Computed values

cubic La<sub>3</sub>Cu<sub>3</sub>P<sub>4</sub> (lanthanum copper phosphide) [I-43d] by r2SCAN, of the electrons alone, at long wavelengths -> n 4.017, double refraction 0.000
trigonal KNaSO<sub>4</sub> [P3m1] by r2SCAN, of the electrons alone, at long wavelengths -> n 1.503, double refraction 0.008 [experimental value: refractive index 1.494 (powder, at 589 nm, along c, grain immersion)]
tetragonal BaCaHf<sub>2</sub>O<sub>6</sub> (barium calcium hafnium oxide) [P4<sub>2</sub>mc] by PBEsol, of the electrons alone, at long wavelengths -> n 2.152, double refraction 0.009
Sr4BiSbO [I4mm] by r2SCAN, of the electrons alone, at long wavelengths -> n 2.753, double refraction 0.083
rhombohedral tribarium tungstate [R-3] by r2SCAN, of the electrons alone, at long wavelengths -> n 2.048, double refraction 0.002
monoclinic titanyl sulfate [Cc] by r2SCAN, of the electrons alone, at long wavelengths -> n 1.888, double refraction 0.205
SrBiO3 [R3] by r2SCAN, of the electrons alone, at long wavelengths -> n 2.656, double refraction 0.059
rhombohedral NaSnP (sodium tin phosphide) [R3m] by r2SCAN, of the electrons alone, at long wavelengths -> n 2.988, double refraction 0.656
tetragonal zircon bismuth vanadate [I4<sub>1</sub>/amd] by r2SCAN, of the electrons alone, at long wavelengths -> n 2.310, double refraction 0.321 [experimental value: BiVO4 (phase not stated): refractive index 2.45 (at 670 nm, mean index)]
tetragonal BaSrTi<sub>2</sub>N<sub>4</sub> (barium strontium titanium nitride) [P4mm] by r2SCAN, of the electrons alone, at long wavelengths -> n 2.732, double refraction 0.214
rhombohedral LiMg<sub>2</sub>IO<sub>6</sub> [R3] by r2SCAN, of the electrons alone, at long wavelengths -> n 1.758, double refraction 0.016
rhombohedral CaSn(BO<sub>3</sub>)<sub>2</sub> [R-3] by r2SCAN, of the electrons alone, at long wavelengths -> n 1.758, double refraction 0.121 [experimental value: refractive index 1.778 (at 589 nm, in the basal plane, mineral optical data), size of the birefringence 0.118 (nordenskioldine)]
CaGeN2 [I-42d] by r2SCAN, of the electrons alone, at long wavelengths -> n 2.277, double refraction 0.071
KNa3Cl4 [Pm-3m] by r2SCAN, of the electrons alone, at long wavelengths -> n 1.535, double refraction 0.000
orthorhombic CsHgSbSe<sub>3</sub> [Cmc2<sub>1</sub>] by r2SCAN, of the electrons alone -> n 2.789, double refraction 0.793
orthorhombic sodium carbonate [Pmmn] by r2SCAN, of the electrons alone, at long wavelengths -> n 1.443, double refraction 0.134 [experimental value: Na2CO3 (C2/m): refractive index 1.535 (powder)]
wolframite-type scandium tantalate by r2SCAN, of the electrons alone, at long wavelengths -> n 2.160, double refraction 0.099
monoclinic PdPtP<sub>4</sub> (palladium platinum phosphide) [P2<sub>1</sub>/c] by r2SCAN, of the electrons alone, at long wavelengths -> n 4.700, double refraction 0.036
Na2Mg3Cl8 [R-3m] by r2SCAN, of the electrons alone, at long wavelengths -> n 1.594, double refraction 0.039
LiLuO2 [Pnma] by r2SCAN, of the electrons alone -> n 1.899, double refraction 0.113
RbBO2 [R-3m] by r2SCAN, of the electrons alone, at long wavelengths -> n 1.402, double refraction 0.114
rhombohedral Ba<sub>2</sub>PbTiO<sub>6</sub> (barium lead titanium oxide) [R-3m] by r2SCAN, of the electrons alone, at long wavelengths -> n 2.401, double refraction 0.017
tetragonal Sr<sub>2</sub>AuTaO<sub>6</sub> (strontium gold tantalum oxide) [I4/m] by r2SCAN, of the electrons alone, at long wavelengths -> n 2.290, double refraction 0.387
AgYTe2 [P-421m] by r2SCAN, of the electrons alone -> n 3.094, double refraction 0.146